Computed values

When monoclinic Sb2S3 [No. 14] is calculated with DFT-LDA, the calculated VBM–CBM gap is 1.55 eV. In experiments on Sb2S3 (stibnite, orthorhombic, Pnma), the band gap is 1.71 eV (powder, UV-vis reflectance).
When monoclinic Hg2ZnCdS4 [No. 8] is calculated with HSE06 hybrid DFT, the calculated VBM–CBM gap is 1.22 eV.
When triclinic Cu2ZnSiS2Se2 [No. 1] is calculated with B3LYP, the calculated VBM–CBM gap is 2.39 eV.
When InGa3BP5 [Cm] is calculated with mBEEF, the calculated VBM–CBM gap is 0.51 eV.
We ran HSE06 hybrid DFT on Mg4La4Zn3CdIn4 [P-43m] and found that its calculated VBM–CBM gap is 0.00 eV.
We ran HSEsol on monoclinic NbPtAg4 [No. 10] and found that its calculated VBM–CBM gap is 0.00 eV.
When the (110) cubic LaPt surface [No. 225] (4.2 Å thick film) is calculated with sX-LDA, the calculated VBM–CBM gap is 0.00 eV. As measured, bulk LaPt (Cmcm) has a band gap of 0 eV (a metal, no gap).
We ran DFT (PBEsol) on the (010) monoclinic In2S3 surface [No. 11] (13.6 Å thick film) and found that its calculated VBM–CBM gap is 1.30 eV. Measurements on bulk In2S3 (I41/amd) find a band gap of 2.1 eV.
When HfCrSi [Pnma] is calculated with HISS, the calculated VBM–CBM gap is 0.00 eV.
We ran HLE17 on a 2D form of monoclinic NbW2MoS8 [No. 6] (1 monolayer) and found that its calculated VBM–CBM gap is 0.00 eV.
When the (010) monoclinic CsPdTe surface [No. 12] (4.6 Å thick film) is calculated with HSE06 hybrid DFT, the calculated VBM–CBM gap is 1.06 eV.
We ran DFT (PBEsol) on the (10-10) hexagonal Zr6AlAs2 surface [No. 189] (12.7 Å thick film) and found that its calculated VBM–CBM gap is 0.00 eV.
We ran HSE06 hybrid DFT on trigonal Li2UN2 [No. 164] (remark: doubtful) and found that its calculated VBM–CBM gap is 1.28 eV.
When triclinic HfZrTi2S8 [No. 2] is calculated with PBE0, the calculated VBM–CBM gap is 1.76 eV.
We ran HSE12+SOC on the (100) orthorhombic ScZr2In3 surface [No. 65] (8.8 Å thick film) and found that its calculated VBM–CBM gap is 0.00 eV.
When the (110) orthorhombic SrSnO3 surface [No. 63] (9.2 Å thick film) is calculated with HSE06 hybrid DFT, the calculated VBM–CBM gap is 3.37 eV. As measured, bulk SrSnO3 (perovskite, Pnma) has an optical gap of 4.06 eV.
We ran HSE06 hybrid DFT on the (010) orthorhombic HfZrVN3 surface [No. 44] (8.9 Å thick film) and found that its calculated VBM–CBM gap is 0.00 eV.
When the (101) tetragonal Zr4IrPt surface [No. 124] (6.3 Å thick film) is calculated with optB88-vdW, the calculated VBM–CBM gap is 0.00 eV.
We ran r²SCAN+D4 on the (100) tetragonal AgGa2AsSe2 surface [No. 119] (4.0 Å thick film) and found that its calculated VBM–CBM gap is 0.39 eV.
We ran HSE06 hybrid DFT on orthorhombic NaO [No. 64] and found that its calculated VBM–CBM gap is 4.36 eV.
When orthorhombic RuCoCu2Al5 [No. 44] is calculated with PBEsol+DMFT, the calculated VBM–CBM gap is 0.00 eV.
We ran r²SCANh on monoclinic Tl2SnF2Br4 [No. 12] and found that its calculated VBM–CBM gap is 3.25 eV.
When monoclinic TaNbS4 [No. 10] is calculated with rVV10, the calculated VBM–CBM gap is 0.00 eV.
When L21 UNi2In is calculated with DFT-LDA, the calculated VBM–CBM gap is 0.00 eV. As measured, it has a band gap of 0 eV (MnCu2Al type, a metal, no gap).